Calculated properties

DFT (PBE) run on Sn3Si4Ge in Cm finished: calculated band gap = 0.00 eV
GW (G0W0 from PBE) run on TiGeSi2N4O2 in P1 finished: calculated band gap = 4.76 eV
WC run on (11-20)-oriented CdPb surface in P-6m2, 10.2 Å thick layer finished: calculated band gap = 0.00 eV
PBE+rVV10L run on (10-10)-oriented TaMoN2 surface in P-3m1, 7.5 Å thick layer finished: calculated band gap = 0.00 eV
HSE06@PBE run on GaAl2P3 in P3m1, (11-20) surface, 9.7 Å film finished: calculated band gap = 1.67 eV
DFT (PBE) run on zinc-blende TiC in F-43m, (110) surface, 11.6 Å film (remark: doubtful: the gap is so narrow that the bands may be crossed or inverted) finished: calculated band gap = 0.11 eV
RPBE run on SiSn in F-43m, (110) surface, 6.4 Å film, hydrogen-capped finished: calculated band gap = 1.56 eV
hybrid DFT (HSE06) run on alpha-PbO2-type germanium dioxide in Pbcn finished: calculated band gap = 3.94 eV [experimental value: GeO2 (rutile, P42/mnm): band gap 4.68 eV]
DFT (PBE) run on ordered LiCaSb0.25P0.25As0.5 in Fmm2 finished: calculated band gap = 0.20 eV
PBE0@PBE run on MgSbSe3, nanosheet finished: calculated band gap = 2.55 eV
DFT (PBEsol) run on (11-20)-oriented TiTaRu4Al2 surface in R-3m, 4.3 Å thick layer finished: calculated band gap = 0.00 eV
HSE06@PBE run on (11-20)-oriented Ba2PCl surface in R-3m, 4.6 Å thick layer finished: calculated band gap = 1.88 eV
DFT (PBE) run on (11-20)-oriented WRu surface in R-3m, 5.5 Å thick layer finished: calculated band gap = 0.00 eV [experimental value: bulk WRu (phase not stated): band gap 0 eV (a metal, no gap)]
DFT (PBE) run on ZrTi2Si3O12 in P1 finished: calculated band gap = 4.04 eV
HSE06@PBE run on (11-20)-oriented ordered In0.25Al0.75N surface in P3m1, 8.0 Å thick layer finished: calculated band gap = 2.52 eV
GFN1-xTB (tight binding) run on platinum disulfide, nanosheet finished: calculated band gap = 1.50 eV
DFT (PBE) run on CdFeCl4 in C2/m, nanosheet, 1 monolayer finished: calculated band gap = 0.00 eV
DFT (PBEsol) run on (110)-oriented L10 PdNi surface, 7.5 Å thick layer finished: calculated band gap = 0.00 eV
PBEsol+D3(BJ) run on MgO in Fm-3m finished: calculated band gap = 4.70 eV [experimental value: band gap 7.77 eV]
PBE0@PBE run on (001)-oriented rock-salt lithium hydride surface, 4.0 Å thick layer finished: calculated band gap = 3.80 eV
LDA (VWN) run on (111)-oriented Co3Fe surface in Pm-3m, 6.0 Å thick layer finished: calculated band gap = 0.00 eV
HSE06@PBE run on (100)-oriented Li2PbGeS4 surface in I-42m, 6.5 Å thick layer finished: calculated band gap = 2.77 eV [experimental value: bulk Li2PbGeS4 (I-42m): band gap 2.41 eV]
GW (G0W0 from PBE) run on ordered Sc0.5In0.5N in P2/m finished: calculated band gap = 2.51 eV
GW (G0W0 from PBE) run on diamond cubic Si in Fd-3m finished: calculated band gap = 1.07 eV [experimental value: band gap 1.12 eV (diamond structure)]
hybrid DFT (HSE06) run on boron nitride, nanosheet finished: calculated band gap = 5.62 eV
HSEsol run on InAlO3 in Cm finished: calculated band gap = 3.10 eV
r2SCAN+D3(BJ) run on WSSe in P-3m1, sheet, 3 layers finished: calculated band gap = 1.15 eV [experimental value: WSSe (P3m1): optical gap 1.89 eV (film, 1 layer, 4 K, reflectance contrast and photoluminescence)]
HSE06@PBE run on ordered Ge0.5Si0.5O2 in P2_1/c finished: calculated band gap = 5.04 eV
DFT (PBE) run on GaIn2NAs2 in I-4m2 finished: calculated band gap = 0.00 eV
LDA (VWN) run on niobium disulfide in P6_3/mmc, nanosheet, 1 monolayer finished: calculated band gap = 0.00 eV [experimental value: bulk NbS2 (P63/mmc): band gap 0 eV (a metal, no gap)]
DFT (PBE) run on MoReS4 in Pmmn, nanosheet, 4L finished: calculated band gap = 0.00 eV
hybrid DFT (HSE06) run on CuTe2Cl in P21/c, sheet, 2 layers finished: calculated band gap = 1.41 eV [experimental value: bulk CuTe2Cl (P21/c): optical gap 1.2 eV (single crystal, 298 K, spectral reflectance)]